Calculated properties

Q: What does DFT-LDA give for AgNCO (Cmcm) (biaxial ε∥ = -2%, (100) plane) (remark: doubtful: it relaxed to a cell whose proportions differ from the given one's by over 8%)?
A: The theoretical band-gap energy is 1.62 eV.
When unstrained AgNCO (Cmcm) is measured, the optical gap is 4.0 eV (optical).

Task: estimate the hybrid DFT (HSE06) result for SZO (Pnma) (biaxial ε∥ = +2%, (001) plane).
Answer: theoretical minimum direct band gap 5.177 eV

Q: What does hybrid DFT (HSE06) give for AcGaF₆ (R3̄m) (under an applied pressure of 12 GPa)?
A: The frequency of the lowest Γ-point optical mode (negative values denote imaginary frequencies) is -104.4 cm-1.

Q: What does DFT (PBEsol) give for MgGa2Te3Se (P1)?
A: The εs is 11.6.

Task: estimate the hybrid DFT (HSE06) result for Ba₂SrSeO₆ (R3̄) (in the Ba₂SrTeO₆ lattice).
Answer: theoretical band-gap energy 3.90 eV

Task: estimate the MACE-MPA-0 (machine-learned potential) result for BaSrAsI (R3m) (-1.6% biaxial strain in the (11-20) plane).
Answer: E_strain 2.998 meV/atom and mean in-plane stress (negative in compression) -0.796 GPa

Task: estimate the hybrid DFT (HSE06) result for Pd₂InAl (Fm3̄m).
Answer: theoretical band-gap energy 0.00 eV

Q: What does hybrid DFT (HSE06) give for Ti₄Cu₃Hg (I4/mmm)?
A: The V/N is 15.3 Å³/atom.

Task: estimate the DFT (PBEsol) result for K₃CdH₅ (I4/mcm).
Answer: electron effective mass 0.57 m0

Task: estimate the DFT (PBEsol) result for BaCa₂As₂ (P3̄m1).
Answer: theoretical minimum direct band gap 1.399 eV

Task: estimate the DFT (r2SCAN) result for Ge₅STe₄ (C2/m).
Answer: average nearest-neighbor distance at the 6-coordinate Ge site 2.934 Å

Q: What does DFT (PBEsol) give for MgCu4Sn-type MgYNi₄ (remark: without LO-TO splitting)?
A: The highest optical phonon frequency at Γ is 310 cm-1.

Q: What does hybrid DFT (HSE06) give for Al6P5As (P3m1)?
A: The theoretical band-gap energy is 1.99 eV.

Task: estimate the MACE-MPA-0+D3(BJ) (machine-learned potential) result for chalcopyrite copper aluminum telluride (biaxial ε∥ = +1.5%, (100) plane).
Answer: frequency of the lowest Γ-point optical mode (negative values denote imaginary frequencies) 54.91 cm-1

Q: What does PET-MAD-S 1.6 (machine-learned potential) give for MgCd₂ZnTe₄ (I4̄)?
A: The frequency of the lowest Γ-point optical mode (negative values denote imaginary frequencies) is 44.78 cm-1, the κl,avg (300 K) is 5.815 W m⁻¹ K⁻¹, the κph(300 K) perpendicular to the c axis is 5.880 W m⁻¹ K⁻¹, the lattice thermal conductivity κL along c at room temperature is 5.684 W m⁻¹ K⁻¹ and the average lattice thermal conductivity of the isotopically pure crystal at room temperature is 5.923 W m⁻¹ K⁻¹.

Task: estimate the WC result for MgZn3Se4 (P-43m).
Answer: harmonic mean of the directional hole effective masses 0.283 m0, Voigt–Reuss–Hill shear modulus 21.01 GPa, Young's modulus (Voigt–Reuss–Hill average) 55.51 GPa, stiffness matrix element C11 68.58 GPa and stiffness matrix element C12 43.22 GPa

Task: estimate the HISS result for CaCdO₂ (Pnma).
Answer: theoretical minimum direct band gap 2.887 eV
In the lab, Cd0.5Ca0.5O (alloy, Fm-3m) shows an optical gap of 2.83 eV.

Q: What does r²SCAN+D3(BJ) give for NBrCl (P-1) (+0.8% biaxial strain in the (100) plane) (remark: without LO-TO splitting)?
A: The highest optical phonon frequency at Γ is 2405 cm-1.

Q: What does DSH give for Sr₅AsP₇ (Cm)?
A: The theoretical band-gap energy is 1.88 eV.

Q: What does DFT (PBEsol) give for MgGa₅O₈ (F4̄3m)?
A: The theoretical band-gap energy is 0.00 eV.

Task: estimate the optB88-vdW result for ScGe₂SbSe₅ (P3m1).
Answer: heat of formation -0.69 eV/atom

Task: estimate the PET-OMat-S (machine-learned potential) result for Ti₂ZrVGe₂ (P4̄m2) (remark: without LO-TO splitting).
Answer: highest optical phonon frequency at Γ 318 cm-1

Q: What does PET-OMat-S (machine-learned potential) give for L1₂-ordered Pt₃Ag (-1.6% strain applied along the [001] axis) (remark: without LO-TO splitting)?
A: The highest optical phonon frequency at Γ is 190 cm-1.

Q: What does DFT (r2SCAN) give for α-beryllia (biaxial ε∥ = +1%, (101̄0) plane)?
A: The theoretical band-gap energy is 8.36 eV.
When unstrained BeO (wurtzite, P63mc) is measured, the band gap is 10.6 eV.